[DFT-PBEsol] (101)-oriented tetragonal Zr5Ag surface [P4/mmm], film 9.2 angstroms in thickness: density of states within about 0.2 eV of the Fermi level = 1.161 states/eV per atom
[PET-OMat-S (machine-learned potential)] tetragonal Sr2Au7Zn [P-4m2], neutral vacancy on the Sr sublattice, relative to the pure elements, supercell of 30 atoms: formation energy = 3.33 eV
[DFT-HSE06] trigonal CsYMnBr6 [P312]: magnetic moment = 0.56 μB per atom
[DFT-PBEsol] Pt6Ni2Al, film with its surfaces parallel to the (001) planes, thickness ≈ 8 Å, indices referred to the ordered cell, Pd substituted for the outermost Pt: computed band gap = 0.00 eV
[EAM (force field)] Ag [Im-3m]: volume = 17.7 Å³ per atom; vs measured: Ag (Fm-3m): volume = 16.87 Å³/atom (diffraction)
[DFT-r2SCAN] trigonal Cd5HgS2Te4 [P3m1], Bi on the Te site (site 4 of 4), 1 of 12 replaced: lattice constant a = 4.474 Å, lattice constant c = 22.08 Å, mean distance from the doped site to its 4 nearest neighbours = 2.813 Å, change in volume per atom = 0.120 %
[vdW-DF3-opt1] hexagonal HfZrCGe [P-6m2], neutral Zr-on-Hf antisite, simulation box of 32 atoms: density of states within about 0.4 eV of the Fermi level = 0.373 states/eV per atom
[DD-PBE0] orthorhombic gallium sesquiselenide, neutral vacancy on the Se sublattice (3-fold site), simulation box of 45 atoms: computed widest gap near the Fermi level = 0.892 eV, computed gap between filled and empty levels = 0.892 eV; vs measured: undoped Ga2Se3 (β, Cc): band gap = 2.04 eV (77 K, indirect, electroabsorption)
[DFT-PBEsol] (11-20)-oriented trigonal CsSrSbBr6 surface [P312], film 11.4 angstroms in thickness (remark: doubtful: the cells may differ in a second way, such as a distortion that only some of them made, so their differences needn't come from the stated change): computed smallest direct gap = 2.475 eV
[DFT-r2SCAN] Zn8Se4Te3S [R3m]: formation energy = -0.72 eV per atom
[MACE-MPA-0 (machine-learned potential)] MoCu3Se4 [P-43m], neutral Cu-on-Se antisite, 32-atom cell, from the pure elements: formation energy = 2.86 eV
[PET-OMat-S (machine-learned potential)] orthorhombic MoCr [Cmmm]: volume = 13.8 Å³ per atom
[DFT-HSE06] (11-20)-oriented trigonal NaLiZnTe2 surface [P3m1], film 13.3 angstroms in thickness: ionization energy = 5.37 eV
[DFT-r2SCAN] cubic AlVO4 (aluminium orthovanadate) [F-43m], Ge on the vanadium site, 1 of 4 replaced: lattice constant a = 7.954 Å, mean distance from the doped site to its 4 nearest neighbours = 1.719 Å, change in volume per atom = 0.133 %
[DFT-r2SCAN] La2Au2Al [P4/mbm], neutral La vacancy, 30-atom cell, from the pure elements: formation energy = 2.92 eV
[DFT-r2SCAN] (100)-oriented orthorhombic Hf2Nb2CN2 surface [Imm2], film 11.0 angstroms in thickness: surface energy = 1.74 J/m²
[MS0] monoclinic Ag4Hg2SiGeS8 [Pm]: hole mass (harmonic mean over directions) = 1.050 m_e, median energy of the optical transitions = 5.394 eV
[GAM] tetragonal YZr2N3 [I4/mmm], P on the N site (next to 1 Y and 5 Zr), 1 of 15 replaced: density of states within about 0.4 eV of the Fermi level = 0.275 states/eV per atom
[r2SCAN+rVV10] (101)-oriented tetragonal Th2Ge surface [I4/mcm], film 9.3 angstroms in thickness: computed band gap = 0.00 eV
[HSEsol] (110)-oriented cubic CaMgAgGa surface [F-43m], film 9.8 angstroms in thickness (remark: doubtful: it includes the strain energy of another functional's geometry): surface energy = 0.73 J/m²
[CAM-B3LYP] rhombohedral NaScAg2Cl6 [R3], Hg on the Ag site (site 2 of 2), 1 of 8 replaced (remark: doubtful): computed widest gap near the Fermi level = 4.026 eV
[r2SCAN+D3(BJ)] (11-20)-oriented trigonal Ru3RhPt2 surface [P3m1], film 6.8 angstroms in thickness: work function = 4.75 eV
[DFT (LDA)] (100)-oriented tetragonal Cd2HgS2Te surface [I-4m2], film 8.6 angstroms in thickness (remark: doubtful: it includes the strain energy of another functional's geometry): surface energy = 0.42 J/m²
[DFT-r2SCAN] Nb3Br8 (triniobium octabromide), free-standing 2D crystal: lattice constant a = 7.127 Å, height between the outermost atoms = 3.751 Å